{"compound": "Nb3Mo3IrAl", "space_group": "R3, #146", "method": "GGA-PBEsol", "remark": "doubtful", "resistivity from phonons at 300 K (in the basal plane) [μΩ cm]": 231.2, "resistivity from phonons at 300 K (along c) [μΩ cm]": 213.6, "electron-phonon coupling constant λ": 1.985, "electrons' mean free path at 300 K [nm]": 0.769}
{"compound": "ZrWN2", "space_group": "P-6", "method": "GGA-PBEsol", "bulk modulus [GPa]": 296}
{"compound": "MoIr", "space_group": "P4/mmm", "system": "on the lattice of VIr", "method": "HSE", "lowest optical phonon at the zone centre (negative if imaginary) [cm⁻¹]": 175.7}
{"compound": "Y2HfN3", "space_group": "P-3m1", "method": "GGA-PBEsol", "bulk modulus [GPa]": 206}
{"compound": "Y2LuAlO", "space_group": "P4/mmm, #123", "method": "GGA-PBEsol", "density of states within about 0.4 eV of the Fermi level [states/eV per atom]": 0.553, "highest zone-centre vibration of the computed cell [cm⁻¹]": 435.1}
{"compound": "ZrGa2", "space_group": "P6/mmm, #191", "method": "HSE", "remark": "doubtful: it includes the strain energy of another functional's geometry", "formation energy [eV per atom]": -0.57}
{"compound": "BeZnSeTe", "space_group": "R3m, #160", "method": "r²SCAN", "lowest optical phonon at the zone centre (negative if imaginary) [cm⁻¹]": 38.45}
{"compound": "CrB-type VB", "measured": "volume = 9.43 Å³/atom (diffraction)", "method": "r²SCAN", "volume [Å³ per atom]": 9.0}